Simulation summary

## cubic HfPdAgCd in F-43m
MS-PBEl results
heat of formation: -0.3 eV per atom

## hexagonal RbGaPH in P63mc
hybrid DFT (HSE06) results
calculated smallest direct gap: 2.653 eV

## tetragonal Sc2AgSi2 in P4/mbm
hybrid DFT (HSE06) results
lowest zone-centre optic mode frequency (negative when imaginary): 78.45 1/cm

## ZrAu2CuZn2 in C2/m
DFT-PBEsol results
DOS near EF (about ±0.4 eV): 0.530 states/eV per atom

## triclinic Bi4O7 in P-1, (100) in-plane biaxial strain of +1.5%
DFT (LDA) results
calculated smallest direct gap: 1.281 eV
experiment: unstrained Bi4O7 (P-1): band gap = 1.89 eV (optical gap quoted from earlier work)

## rhombohedral ZnMg in R-3m
DFT-PBEsol results
c-axis resistivity scaling figure of merit (ρ0λ): 8.984 10⁻¹⁶ Ω m²

## rhombohedral CsAlC2S6 in R-3
PET-OMat-S (machine-learned potential) results
mean atomic volume: 25 Å3/atom

## tetragonal CuMnAs in P4/nmm, (001) in-plane biaxial strain of -3%
DFT-PBEsol results
remark: not the ground state
DOS near EF (about ±0.2 eV): 0.657 states/eV per atom
spin polarization near the Fermi level: -16.86 %
maximum site-projected spin moment: 2.408 Bohr magnetons
E(ε) − E(0): 12.67 meV atom⁻¹
average in-plane normal stress (+ tensile, − compressive): -4.799 GPa
experiment: CuMnAs (tetragonal Cu2Sb type, P4/nmm): ordered moment = 3.6 μB (film, for Mn, 300 K, neutron diffraction)

## cubic ScNiCuZn in F-43m
DFT (LDA) results
mean atomic volume: 13 Å3/atom

## tetragonal BaMg2Au2 in I4/mmm
HSE03+SOC results
DOS near EF (about ±0.2 eV): 0.422 states/eV per atom

## orthorhombic Li2GeSe2Te in Imm2
DFT-PBEsol results
remark: doubtful
average high-frequency dielectric constant: 6.800
long-wavelength refractive index n∞ averaged over polarisation directions: 2.608

## Al5P4As in Imm2, at 2 GPa
PET-MAD-S 1.6 (machine-learned potential) results
mean atomic volume: 20 Å3/atom

## tetragonal Sn3Si7 in I-4m2
DFT-PBEsol results
DOS near EF (about ±0.2 eV): 0.146 states/eV per atom

## CuZn2GaTe4 in I-42m
DFT (LDA) results
heat of formation: -0.3 eV per atom

## Ta3AlC2 MAX phase, +1.5% uniaxial strain parallel to [0001]
DFT (r2SCAN) results
avg. transverse strain εT: -0.325 %

## orthorhombic Hf3MoIr2 in Cmmm
DFT-PBEsol results
remark: without LO-TO splitting
maximum zone-center phonon frequency (no LO-TO splitting): 208 1/cm

## MnCd3Se4 in P-42m
DFT-PBEsol results
cell parameter a: 5.999 angstrom
lattice parameter c: 5.993 angstrom
volumetric mass density: 5.452 g/cm^3
average nearest-neighbor distance ⟨dNN⟩: 2.546 angstrom

## rhombohedral In7P3As3Sb in R3m
DFT (r2SCAN) results
volumetric mass density: 5.228 g/cm^3
average nearest-neighbor distance ⟨dNN⟩: 2.607 angstrom
cell parameter a: 4.302 angstrom
lattice parameter c: 73.92 angstrom
mean distance between the indium site and the 4 closest atoms: 2.638 angstrom

## orthorhombic Al6NP5 in Pmm2
DFT (LDA) results
mean atomic volume: 18 Å3/atom

## trigonal Zr3SSe5 in P3m1, (0001) in-plane biaxial strain of +1%
HSE06+D3(BJ) results
calculated energy band gap: 0.7 eV

## trigonal ZrTiSnSe6 in P3m1
r²SCAN+rVV10 results
mean atomic volume: 25 Å3/atom

## orthorhombic AuGaSTe in I212121
DFT (r2SCAN) results
heat of formation: -0.3 eV per atom

## Mg3HgO4 in P-6m2
revPBE0 results
calculated energy band gap: 1.8 eV

## rhombohedral HfCuNi3Zn in R3m
DFT (r2SCAN) results
DOS near EF (about ±0.2 eV): 0.597 states/eV per atom